δ′-Ti2N (I41/amd), -1% biaxial strain in the (100) plane | PBEsol | volume 12 Å³/atom; vs measured: unstrained Ti2N (I41/amd): volume 12.58 Å³/atom (diffraction)
YMoSe3 (P3m1), +3.6% biaxial strain in the (0001) plane | PBE+D3(BJ) | density of states within about 0.2 eV of the Fermi level 0.430 states/eV per atom | spin polarisation near the Fermi level -41.74 % | largest spin moment on one atom 1.626 μB | energy relative to the unstrained cell 7.139 meV/atom | mean in-plane stress, positive in tension 1.368 GPa
boron nitride (P-6m2, No. 187), ε_biax = -3% in the (0001) plane | LDA | energy relative to the unstrained cell 61.13 meV/atom | mean in-plane stress, positive in tension -40.21 GPa
Si2VMo2N5 (R3m, No. 160), uniaxial strain ∥ [0001]: -1.5% | PBEsol | mean transverse strain 0.282 %
MgLa6Zn intermetallic (P4/mmm, No. 123) | PBE | density of states within about 0.2 eV of the Fermi level 1.167 states/eV per atom
La2Pd2ZnSn intermetallic (Pc, No. 7) | PBEsol | lattice constant a 5.946 Å | lattice constant b 5.868 Å | lattice constant c 8.602 Å | density 8.189 g/cm³ | mean distance to the nearest neighbour 2.713 Å | β of the conventional cell 114.3 °
AlBN2 (P-3m1, No. 164), at a pressure of 6 GPa | revPBE+D3(BJ) | calculated band gap 0.8 eV
HfZr3O8 (hafnium zirconium oxide) (P-4m2, No. 115), +2.25% biaxial strain in (100), no Poisson relaxation | GW (G0W0@PBEsol) | calculated smallest direct gap 5.709 eV
ZrSiC2 (P3m1) | HSE06@PBE | calculated smallest direct gap 1.513 eV
cubic aluminium arsenide, +1.6% biaxial strain in (110), no Poisson relaxation | GW (G0W0@PBEsol) | calculated smallest direct gap 2.561 eV; vs measured: unstrained AlAs (F-43m): smallest direct gap 3.02 eV (300 K)
Cs4PbCl6 (R-3c) | PBE | lattice constant a 13.46 Å | lattice constant c 16.82 Å | density 3.590 g/cm³ | mean distance to the nearest neighbour 3.162 Å | shortest distance from Pb to its first shell of neighbours 2.923 Å | longest distance from Pb to its first shell of neighbours 2.923 Å; vs measured: a = 13.154, c = 16.599 Å (trigonal phase I, single crystal, 300 K, hexagonal setting, single-crystal X-ray diffraction)
aluminium nitride (F-43m, No. 216) | PBE+D3(BJ) | calculated band gap 3.3 eV; vs measured: band gap 5.4 eV (zincblende, indirect)
In2Ga2SeTe3 (Fmm2), at 3 GPa | PBE | lattice constant a 6.583 Å | lattice constant b 11.44 Å | lattice constant c 11.56 Å | density 6.338 g/cm³ | mean distance to the nearest neighbour 2.743 Å | shortest distance from Ga to its first shell of neighbours 2.457 Å
HfVO4 (Pmn21) | LDA (remark: doubtful) | volume 12 Å³/atom
Cs2PdC2 (cesium palladium carbide) (P-3m1, No. 164) | GW (G0W0@LDA) | calculated band gap 2.4 eV
ZnHgTe2 (zinc mercury telluride) (R3m, No. 160), ε_biax = -2% in the (0001) plane | LDA | energy relative to the unstrained cell 6.906 meV/atom | mean in-plane stress, positive in tension -1.844 GPa
In2CO (R3m, No. 160) | PBE | lowest optical phonon at the zone centre (negative if imaginary) 73.46 cm⁻¹
CsYHgSe3 (Cmcm), +2% biaxial strain in the (001) plane, other dimensions held | PBEsol | mean electron mass 0.21 m_e
Zn3GaN (zinc gallium nitride) (Pm-3m, No. 221) | PET-OMAD-S (machine-learned potential) (remark: without LO-TO splitting) | top optical phonon 397 cm-1
tellurium-I | r2SCAN+D3(BJ) | lowest optical phonon at the zone centre (negative if imaginary) 89.49 cm⁻¹
Si5C3Ge2 (Imm2, No. 44) | PBE | volume 14 Å³/atom
In3AlSb4 (indium aluminum antimonide) (Pmm2, No. 25), ε_biax = +0.75% in the (100) plane | SevenNet-0 (machine-learned potential) | volume 35 Å³/atom
hafnium zirconate (P-4m2, No. 115), uniaxial strain ∥ [001]: +2% | PBEsol | calculated band gap 4.4 eV
MgSnO2 (magnesium tin oxide) (P4mm, No. 99) | PBE+D3(BJ) | volume 17 Å³/atom